First-principles data

MgZnSe2 in R3m by PBE => V/N 25 Å³ per atom
Ta3AlC in Pm-3m, cubic by optB88-vdW => V/N 16 Å³ per atom
GaAlP2 in R3m, rhombohedral by PBE+D3(BJ) => V/N 20 Å³ per atom
face-centered cubic Pt, at 3 GPa by GFN1-xTB (tight binding) => V/N 17 Å³ per atom; vs observed: Pt (Fm-3m) at ambient pressure: volume = 15.09 Å³/atom (diffraction)
Tl in P63/mmc, hexagonal by r2SCAN (remark: doubtful) => V/N 30 Å³ per atom; vs observed: volume = 28.57 Å³/atom (297 K, diffraction)
Li in Fm-3m, cubic by PBEsol => V/N 20 Å³ per atom; vs observed: volume = 21.35 Å³/atom (diffraction)
M'-YTaO4 in P2/c by PBEsol => V/N 12 Å³ per atom; vs observed: volume = 12.25 Å³/atom (diffraction)
MoAg in P4/nmm, tetragonal by r2SCAN => V/N 17 Å³ per atom
sphalerite-type CdTe by PET-OMat-S+D3(BJ) (machine-learned potential) => V/N 35 Å³ per atom; vs observed: volume = 34.01 Å³/atom (diffraction)
TiWRuNi in F-43m, cubic by PBEsol => V/N 14 Å³ per atom
rock-salt SrO in Fm-3m by PBEsol => V/N 17 Å³ per atom; vs observed: volume = 14.99 Å³/atom (diffraction)
Sc2AlN3 in I4/mmm, +1.5% uniaxial strain along [001] by PBEsol => V/N 10 Å³ per atom